First-principles data

LDA (VWN) gives Fe₉Al₂Pt (P3̄m1, #164) a density of states within about 0.4 eV of the Fermi level of 1.070 states/eV per atom, a spin polarisation near the Fermi level of -25.53 % and a largest spin moment on one atom of 2.348 μB.

r²SCAN predicts that epsilon-cobalt (P4₁32, #213) ((001) biaxial strain, ε = -1.2%) has a density of states within about 0.4 eV of the Fermi level of 0.895 states/eV per atom, a spin polarisation near the Fermi level of -71.50 % and a largest spin moment on one atom of 1.859 μB. Experiment gives unstrained Co (P63/mmc) an ordered moment of 1.71 μB (powder, for Co).

AM05 predicts that MgCu₂O₃ (Pmmn, #59) has a density of states within about 0.4 eV of the Fermi level of 0.372 states/eV per atom.

PBEsol gives BaMg₂ (C2/c, #15) a density of states within about 0.4 eV of the Fermi level of 0.940 states/eV per atom.

HSE06 gives dinickel phosphide (I4/mcm, #140) a density of states within about 0.4 eV of the Fermi level of 0.403 states/eV per atom.

r²SCAN predicts that TaMoNiAl₉ (R3, #146) (under 20 GPa pressure) has a density of states within about 0.4 eV of the Fermi level of 0.392 states/eV per atom.

HSE06 predicts that La3Ni2S6 (I4/mmm) (+1.2% biaxial strain in the (001) plane) (remark: doubtful: this method may have relaxed the cell to another structure than the given one) has a density of states within about 0.4 eV of the Fermi level of 0.170 states/eV per atom.

HSEsol gives TiRuPtZn (F-43m) a density of states within about 0.4 eV of the Fermi level of 0.104 states/eV per atom.

PBEsol predicts that YMn₂Co₂ (I4/mmm, #139) (remark: doubtful) has a density of states within about 0.4 eV of the Fermi level of 0.951 states/eV per atom and a largest spin moment on one atom of 2.530 μB.

r²SCAN gives Ga₉In₃N₂ (P3̄m1, #164) a density of states within about 0.4 eV of the Fermi level of 0.363 states/eV per atom.

r²SCAN+rVV10 predicts that Ti3PtS4Te4 (P2/m) (on the lattice of Hf3PtS4Te4) has a density of states within about 0.4 eV of the Fermi level of 0.387 states/eV per atom.

PBEsol+D3(BJ) predicts that U₂Cu₄P₅ (I4/mmm, #139) has a density of states within about 0.4 eV of the Fermi level of 0.882 states/eV per atom, a spin polarisation near the Fermi level of 43.73 % and a largest spin moment on one atom of 1.008 μB.

PBEsol gives Ti4CoNi3Si4 (Pm) (-4.5% uniaxial strain along [010]) a density of states within about 0.4 eV of the Fermi level of 0.614 states/eV per atom, an energy relative to the unstrained cell of 14.39 meV/atom and a uniaxial stress, positive in tension of -7.380 GPa.

PBEsol predicts that Lu₂AsTe (P3̄m1, #164) has a density of states within about 0.4 eV of the Fermi level of 0.366 states/eV per atom, a highest zone-centre vibration of the computed cell of 212.6 cm⁻¹ and an energy relative to the P63/mmc order of 99.83 meV/atom.

r²SCAN+SOC predicts that Pd₉AuSn₂ (P4/mmm, #123) has a density of states within about 0.4 eV of the Fermi level of 0.704 states/eV per atom.

PBEsol predicts that Fe4CoNi3B4 (Amm2) has a density of states within about 0.4 eV of the Fermi level of 0.776 states/eV per atom, a spin polarisation near the Fermi level of -21.13 % and a largest spin moment on one atom of 1.786 μB.

PBEsol gives PtFe₁₅ (Pm3̄m, #221) (+1% strain along the [001] axis, no transverse cell relaxation) a density of states within about 0.4 eV of the Fermi level of 0.898 states/eV per atom, a spin polarisation near the Fermi level of 15.65 %, a largest spin moment on one atom of 2.387 μB, an energy relative to the unstrained cell of 0.733 meV/atom and a uniaxial stress, positive in tension of 2.649 GPa.

PBEsol predicts that Zr3Ti2Si3 (Cmcm) has a density of states within about 0.4 eV of the Fermi level of 0.861 states/eV per atom.

PBEsol+D3(BJ) gives CeAsSb (P4/nmm, #129) (same cell size and shape as UAsSb) (remark: doubtful: the average over energy may be far from the value at the Fermi level itself, and can even change the other way) a density of states within about 0.4 eV of the Fermi level of 1.288 states/eV per atom.

GAM predicts that ZrV₂WN₂ (P4mm, #99) has a density of states within about 0.4 eV of the Fermi level of 0.546 states/eV per atom.

r²SCAN+rVV10 gives CSe2 (P-3m1) a density of states within about 0.4 eV of the Fermi level of 0.537 states/eV per atom and an energy relative to the P42/mnm structure of 744.6 meV/atom.

r²SCAN predicts that In5AlN4Sb2 (P3m1) has a density of states within about 0.4 eV of the Fermi level of 0.231 states/eV per atom.

PBEsol gives FeCo₄Ni₈ (C2/m, #12) a density of states within about 0.4 eV of the Fermi level of 1.140 states/eV per atom, a spin polarisation near the Fermi level of -62.22 %, a shear modulus (Hill average) of 117.8 GPa, a Young's modulus (Hill average) of 302.3 GPa, a largest spin moment on one atom of 2.643 μB and a Poisson's ratio (Hill average) of 0.283.

SCAN+rVV10 predicts that In₂Ga₄AsPSb₄ (Cm, #8) has a density of states within about 0.4 eV of the Fermi level of 0.091 states/eV per atom.

vdW-DF3-opt2 gives Ga₈NAs₄Sb₃ (R3m, #160) a density of states within about 0.4 eV of the Fermi level of 0.098 states/eV per atom.

BLYP predicts that ZrNiGe (Pnma, #62) (+2% uniaxial strain parallel to [010]) has a density of states within about 0.4 eV of the Fermi level of 0.527 states/eV per atom.

WC+SOC predicts that hafnium dodecaboride (Fm3̄m, #225) has a density of states within about 0.4 eV of the Fermi level of 0.099 states/eV per atom.

HSE06+D3(BJ) predicts that C24H12Cl4N4O2S8 (P-1) has a density of states within about 0.4 eV of the Fermi level of 0.063 states/eV per atom.

BLYP predicts that NiPt3Si8 (Pm-3m) (-1.2% biaxial strain in the (110) plane) has a density of states within about 0.4 eV of the Fermi level of 0.307 states/eV per atom.

r²SCAN+SOC gives W₅MoN₆ (P3m1, #156) ((0001) biaxial strain, ε = -1%) a density of states within about 0.4 eV of the Fermi level of 0.626 states/eV per atom.

r²SCAN gives TiCu2Zn (P4/mmm) a density of states within about 0.4 eV of the Fermi level of 0.721 states/eV per atom.

optPBE-vdW gives Pd₃Ni₃Ag₂AuSn₆ (R3, #146) ((101̄0) biaxial strain, ε = -1%) a density of states within about 0.4 eV of the Fermi level of 0.367 states/eV per atom.